Calculated properties

Crystal	Symmetry	System	Method	Bulk modulus [GPa]	experimental value
V2Fe	P-3m1, #164	-	PET-OMat-S (machine-learned potential)	197	-
TaC	P6_3/mmc, #194	input structure: wurtzite (B4)	r²SCAN	268	TaC (Fm-3m): bulk modulus 330 GPa (298 K, isothermal)
HfPo	P63/mmc	-	PET-MAD-S 1.6 (machine-learned potential)	86	-
Fe4CoPdAu2	I4/mmm	-	PET-OMat-S (machine-learned potential)	140	-
MoPt2Al4	R-3m, #166	-	GGA-PBEsol	169	-
MoPt3Co2	P-6m2	-	PET-OMat-S (machine-learned potential)	216	-
Mg3La3Pt2Ag	P-62m, #189	-	PET-OMat-S (machine-learned potential)	59	-
Mn3Ni2IrSi6	C2/m, #12	-	GGA-PBEsol	237	-
W4C3	R-3m, #166	-	r²SCAN	334	-
Ni8Mg	I4/mmm, #139	-	GGA-PBEsol	188	-
ordered Zn0.5Hg0.5Se	P-4m2, #115	-	GGA-PBEsol	58	-
HfPdPb	F-43m, #216	-	GGA-PBEsol	126	-
V3Co2Pt	P4/mmm, #123	-	MACE-MPA-0 (machine-learned potential)	199	-
LaPtPb2Si	I4mm, #107	-	rev-vdW-DF2	68	-
La4PTe2Se	P2/m, #10	constrained to the La4PTe2S lattice	GGA-PBEsol	77	-
CoInGe	P4/nmm, #129	-	MACE-MPA-0 (machine-learned potential)	72	-
NiRu3Co2	Amm2, #38	-	SevenNet-l3i5 (machine-learned potential)	236	-
Mn2Pd3Ni3	Pmmm, #47	-	r²SCAN	170	-
RhPdIn2	P4/mmm, #123	initialized in form 1 of P4/mmm	HSE	150	-
Sc2PtCu2	I4/mmm, #139	-	r²SCAN	127	-
NbNi7	P-6m2, #187	-	GGA-PBEsol	231	-
vacancy-ordered double perovskite Rb2SeBr6	-	-	r²SCAN	14	-
KYO2	P63/mmc	at 10 GPa	r²SCAN	132	-
SrLi2Au2Al2	R-3m	on the lattice of SrMg2Au2Al2	r²SCAN	33	-
La3ScAl5Ga6	F222, #22	-	MACE-MPA-0 (machine-learned potential)	76	-
VO2	Fm-3m, #225	-	vdW-DF2	235	VO2 (monoclinic M1, P21/c): bulk modulus 194 GPa (single crystal, 300 K, single-crystal XRD equation of state)
Rb2NiCl5	I4mm, #107	-	MACE-MPA-0 (machine-learned potential)	13	-
Ti2NiSi2	P4/mbm, #127	-	HSE	177	-
LiYPo2	R-3m, #166	-	PET-MAD-S 1.6 (machine-learned potential)	33	-
Ni3Ag	Pmm2	-	GGA-PBEsol	183	-
Sc4AuAg2Al	R-3m, #166	-	PET-OMAD-S (machine-learned potential)	90	-
LaPt2Zn2	P4/mmm, #123	-	MACE-MPA-0 (machine-learned potential)	96	-